r2SCAN+rVV10 predicts that Cl3 I3 Ni2 Pb1 (space group P3) has a maximum on-site magnetic moment of 1.50 μ_B, a magnetization of 0.00 T and an energy advantage of parallel spin alignment over the best alternative arrangement of -17 meV per magnetic atom.

r2SCAN gives Cu3 Se4 Ti1 (space group P-43m) a total magnetic moment per atom of 0.00 μB per atom.

r2SCAN gives C40 VSi$_{2}$ (space group P6$_{2}$22) (remark: the magnetic order is undecided) a maximum on-site magnetic moment of 0.18 μ_B, a magnetization of 0.06 T, an abs((N_↑ − N_↓)/(N_↑ + N_↓)) at E$_{F}$ of 16 % and an energy advantage of parallel spin alignment over the best alternative arrangement of 1 meV per magnetic atom.

r2SCAN+rVV10 predicts that Al1 As2 K1 (space group P4$_{2}$/ncm) has an electric field gradient V$_{zz}$ at the As site of 27.65 10²¹ V/m², a field-gradient asymmetry (V$_{xx}$ − V$_{yy}$)/V$_{zz}$ at the As nucleus of 0.21, a ν$_{NQR}$(⁷⁵As) of 104.75 MHz and a C$_{Q}$(⁷⁵As) of 207.93 MHz.

HSE06+D3 gives Na2CO3 (space group C2/m) a total magnetic moment per atom of 0.00 μB per atom.

HSE06+D3 gives Se1 Tl1 (space group I4/mcm) an average volume per atom of 26.9 Å³ per atom. Experiment gives it a volume of 28.02 Å³/atom (diffraction).

r2SCAN+rVV10 gives Cs1 Ga1 Te2 (space group I-4m2) a hole effective mass in the heaviest direction of 26.59 m_e, an energy separation between the highest and second-highest valence bands at the VBM k-point of 1.23 eV, a minimum interband spacing to the next-higher band over near-edge electron states of 1.18 eV and a minimum VB1–VB2 splitting over states near the VBM of 0.68 eV.

r2SCAN+rVV10 gives Be1 Br3 K1 (space group Immm) a calculated energy band gap of 4.88 eV.